As measured, AgGaS2 (I-42d) has a volume of 21.30 Å³/atom (diffraction). DFT (r2SCAN) predicts that AgGaS2 in P-4m2 has a volume of 21.4 Å³ per atom.
PBEsol+D3 gives Mg$_{4}$BC in P-3m1 (100% unlike-species pairs, P-3m1 ordering) (remark: doubtful: it includes the strain energy of another functional's geometry) an energy relative to the P3m1 order of 0.050 meV/atom.